{"formula": "tetragonal germanium(IV) sulfide", "sg": "I-42d", "xc": "GW (G0W0@PBEsol)", "theoretical minimum direct energy gap [eV]": 3.914}
{"formula": "lanthanum silver gold oxide (La2AgAuO4)", "sg": "P-1", "case": "uniaxially strained by +1% along [010]", "xc": "DD-r2SCANH", "theoretical minimum direct energy gap [eV]": 3.400}
{"formula": "gold cobalt oxide (AuCoO2)", "sg": "P6_3/mmc", "case": "-2.25% [0001] uniaxial strain, lateral dimensions fixed", "xc": "HISS+SOC", "theoretical minimum direct energy gap [eV]": 2.411}
{"formula": "In2Al4PSb5", "sg": "Cm", "case": "-2.4% biaxial strain in the (001) plane", "xc": "PBEsol", "theoretical minimum direct energy gap [eV]": 0.338}
{"formula": "ordered Ge0.5Si0.5O2", "sg": "Cmmm", "xc": "B1WC", "theoretical minimum direct energy gap [eV]": 5.061}
{"formula": "Na4MgSi2Se6", "sg": "C2", "case": "uniaxially strained by -3% along [100]", "xc": "HSE06", "theoretical minimum direct energy gap [eV]": 3.718, "strain energy [meV/atom]": 4.282, "uniaxial stress σ (positive in tension) [GPa]": -1.801, "lab value": "unstrained Na4MgSi2Se6 (C2): band gap 2.85 eV (UV-vis-NIR diffuse reflectance)"}
{"formula": "Li2TeCl6", "sg": "P-31m", "xc": "DSH", "theoretical minimum direct energy gap [eV]": 4.509}
{"formula": "InGa2TeSe2", "case": "sheet", "xc": "r²SCAN", "theoretical minimum direct energy gap [eV]": 1.629}
{"formula": "C6H12N2PdS4", "sg": "P-1", "case": "at a pressure of 6 GPa", "xc": "DD-r2SCANH", "theoretical minimum direct energy gap [eV]": 4.051}
{"formula": "Cu2AlBO4", "sg": "I-4", "xc": "PBEsol", "theoretical minimum direct energy gap [eV]": 0.281}
{"formula": "hafnium silver zinc fluoride (Hf2Ag2ZnF14)", "sg": "C2/m", "xc": "B1WC", "theoretical minimum direct energy gap [eV]": 1.601}
{"formula": "cadmium indium bromide (CdInBr3)", "sg": "Pnma", "case": "constrained to the MgInBr3 lattice", "xc": "r²SCAN", "theoretical minimum direct energy gap [eV]": 2.495}
{"formula": "ordered Ga0.75Al0.25Te0.25Se0.75", "sg": "P3m1", "xc": "rev-vdW-DF2", "theoretical minimum direct energy gap [eV]": 0.403}
{"formula": "cesium indium chloride (Cs2InCl5)", "sg": "P4/mmm", "xc": "r2SCAN+D3(BJ)", "theoretical minimum direct energy gap [eV]": 3.616}
{"formula": "Ba3As2Bi", "sg": "P-62m", "xc": "PBEsol", "remark": "doubtful: the gap is so narrow that the bands may be crossed or inverted", "theoretical minimum direct energy gap [eV]": 0.296}
{"formula": "zirconium dioxide (ZrO2)", "sg": "Pbcn", "xc": "mBJ", "theoretical minimum direct energy gap [eV]": 5.264, "lab value": "ZrO2 (monoclinic, P21/c): smallest direct gap 5.3 eV (electron energy loss spectroscopy)"}
{"formula": "Ga2Te2S3", "sg": "C2/m", "xc": "rev-vdW-DF2", "theoretical minimum direct energy gap [eV]": 0.430}
{"formula": "gold trichloride (AuCl3)", "sg": "P2_1/c", "case": "biaxial ε∥ = +2.25%, (001) plane", "xc": "rev-vdW-DF2", "theoretical minimum direct energy gap [eV]": 1.134}
{"formula": "ordered Au2SiTe0.5Se2.5", "sg": "Cm", "xc": "HSE06", "theoretical minimum direct energy gap [eV]": 0.690, "directional harmonic mean hole mass ⟨1/mh*⟩⁻¹ [mₑ]": 0.393}
{"formula": "Pb4H6Cl10Si4", "sg": "P-1", "case": "uniaxially strained by -2.4% along [100]", "xc": "GLLB-SC", "theoretical minimum direct energy gap [eV]": 3.402}
{"formula": "copper(I) dicyanamide (CuC2N3)", "sg": "Cmcm", "xc": "HSE06+D3", "theoretical minimum direct energy gap [eV]": 4.139}
{"formula": "BaAg2SiO3Se", "sg": "Cmm2", "case": "biaxial ε∥ = +1%, (100) plane", "xc": "revPBE0", "theoretical minimum direct energy gap [eV]": 2.361}
{"formula": "Na3AuTe2", "sg": "I4132", "case": "+2.4% uniaxial strain along [111]", "xc": "HSE06", "theoretical minimum direct energy gap [eV]": 2.916, "strain energy [meV/atom]": 1.217, "uniaxial stress σ (positive in tension) [GPa]": 0.564}
{"formula": "AgAlGeO4", "sg": "I-4", "case": "+2.4% equibiaxial strain in (001), other strain components zero", "xc": "DD-PBE0", "theoretical minimum direct energy gap [eV]": 3.604}
{"formula": "strontium lanthanum tin oxide (SrLa2SnO6)", "sg": "R3", "xc": "DD-PBE0", "theoretical minimum direct energy gap [eV]": 6.002}
{"formula": "lithium aluminum tantalum oxide (LiAl2TaO6)", "sg": "R-3", "xc": "HSE06", "theoretical minimum direct energy gap [eV]": 6.114, "directional harmonic mean hole mass ⟨1/mh*⟩⁻¹ [mₑ]": 1.819}
{"formula": "ordered In0.4Al0.6N", "sg": "C2/m", "case": "+2% equibiaxial strain in (001), other strain components zero", "xc": "LDA", "theoretical minimum direct energy gap [eV]": 1.777}
{"formula": "tin(IV) sulfide (SnS2)", "sg": "R-3m", "case": "at a pressure of 2 GPa", "xc": "B3PW91", "theoretical minimum direct energy gap [eV]": 2.844, "lab value": "SnS2 (CdI2 type (C6), P-3m1) at ambient pressure: smallest direct gap 2.88 eV (direct transition, optical absorption)"}
{"formula": "CsNa2PO4", "sg": "I-42m", "case": "constrained to the CsNa2VO4 lattice", "xc": "HSE06", "theoretical minimum direct energy gap [eV]": 5.348}
{"formula": "zinc aluminate (ZnAl2O4)", "sg": "Cmcm", "xc": "r²SCAN", "theoretical minimum direct energy gap [eV]": 4.553}
{"formula": "La4Cu4O4SSe3", "sg": "P4mm", "case": "+1.6% [110] uniaxial strain, lateral dimensions fixed", "xc": "HSE06", "theoretical minimum direct energy gap [eV]": 2.710, "directional harmonic mean hole mass ⟨1/mh*⟩⁻¹ [mₑ]": 0.645}
{"formula": "antiperovskite Ca3SnO", "sg": "Pm-3m", "case": "-0.75% biaxial strain in the (110) plane", "xc": "PBE0", "theoretical minimum direct energy gap [eV]": 1.038}